Simulation summary

crystal	symmetry	case	theory	remark	result	lab value
SbAl4PAs4	Imm2	-	SCAN	-	mean density of states in a window of roughly ±0.2 eV centred on EF 0.218 states/eV per atom	-
rock-salt CdS	Fm-3m	at 5 GPa	r2SCAN	-	theoretical VBM–CBM gap 0.73 eV	CdS (P63mc) at ambient pressure: band gap 2.5 eV
MgCdHg2Te4	R3m	-	PET-MAD-S 1.6+D3(BJ) (machine-learned potential)	-	softest optical mode frequency at q = 0 (negative if unstable) 13.51 1/cm	-
AuNCO	R-3, No. 148	-	OFR2	doubtful	electron effective mass m* 1.40 m₀	-
MnAl2GeO6	R3, No. 146	on the lattice of MnAl2SnO6	PBEsol	-	magnetic moment per atom 0.50 μ_B/atom	-
PbAg2AlSe4	I222, No. 23	-	r2SCAN	-	ΔEf -0.52 eV atom⁻¹	-
IrSb	P6_3mc, No. 186	-	LDA	-	mean density of states in a window of roughly ±0.2 eV centred on EF 0.441 states/eV per atom; average Fermi velocity 7.282 10⁵ m/s; relative energy vs. the P63/mmc polymorph 521.6 meV atom⁻¹	-
C4H9Cl2F3O3PSSb	P21/c	-	MS-PBEl	doubtful: it includes the strain energy of another functional's geometry	ΔEf -0.68 eV atom⁻¹	-
C3H20N4S10	Fmm2, No. 42	at 1.5 GPa	r2SCAN+D3(BJ)	-	theoretical VBM–CBM gap 1.75 eV	-
La2Ni3ZnSb4	P-4m2, No. 115	-0.5% uniaxial strain along [110]	PET-OMat-S (machine-learned potential)	-	average volume per atom 21.2 Å³ per atom	-
Nb6V	R-3, No. 148	-	GFN1-xTB (tight binding)	-	average volume per atom 17.4 Å³ per atom	-
AgBa2Fe2N3	Cc, No. 9	-	LDA	-	magnetic moment per atom 0.00 μ_B/atom	-